First-principles data

lanthanum(III) molybdate [C2/c]
functional: r²SCAN+U
volume: 15.2 Å³/atom
experimental value: volume 15.21 Å³/atom (diffraction)

TiSi₇C₈ [F4̄3m]
functional: G0W0@r²SCAN
theoretical G0W0 band gap: 2.75 eV

ordered Mg₀.₅Zn₀.₅AlAsTe [P4̄2₁m]
functional: r²SCAN
volume: 26.7 Å³/atom

B₂SO₆(010) surface [Ibam]
functional: r²SCAN+rVV10
surface formation energy: 0.39 J/m²

NbMn₂Co₄Bi₄ intermetallic [P4/mmm]
functional: r²SCAN
total magnetic moment per atom: 1.04 μB/atom

BaLa2Ir2H12Te [C2/m]
functional: r²SCAN
bulk modulus B: 53 GPa

LaZr₄C₂N₃ [R3̄m]
functional: GGA-PBEsol
bulk modulus B: 225 GPa

lead telluride [P6₃/mmc]
functional: r²SCAN+rVV10
density ρ: 6.56 g/cc
decomposition energy (negative if stable): 168 meV/atom
cohesive energy: 3.10 eV/atom
experimental value: PbTe (Fm-3m): cohesive energy 465 kJ/mol (heats of formation); PbTe (NaCl-type, Fm-3m): density 8.219 g/cm³

tantalum nickel platinum telluride Ta₅Ni₂₁Pt₅Te₁₀ [I4]
functional: r²SCAN
bulk modulus B: 65 GPa

Sr₆Mg₂As₂Te₅ [R3̄m]
functional: HSE06
theoretical energy gap: 2.11 eV

Ba₄Ni₂Ir₃In intermetallic [P2/m]
functional: r²SCAN
density ρ: 7.25 g/cc
decomposition energy (negative if stable): 134 meV/atom
cohesive energy: 4.30 eV/atom
electronic DOS g(EF): 0.78 per eV per atom

Ge₂SiN₄ [P2₁/m]
functional: DD-r²SCANH with spin-orbit coupling
theoretical energy gap: 5.32 eV

ZnIn2GeN4 [I-4]
functional: r²SCAN+rVV10
theoretical energy gap: 0.68 eV

silver zinc fluoride Ag₃Zn₄F₁₂ [Im3̄]
functional: r²SCAN
volume: 12.9 Å³/atom

CsNbOF4 [C2]
functional: rev-vdW-DF2
volume: 17.8 Å³/atom

CaYAl intermetallic [P6₃/mmc], (311)-oriented surface
functional: r²SCAN
remark: perhaps lowered by a distortion
surface formation energy: 0.97 J/m²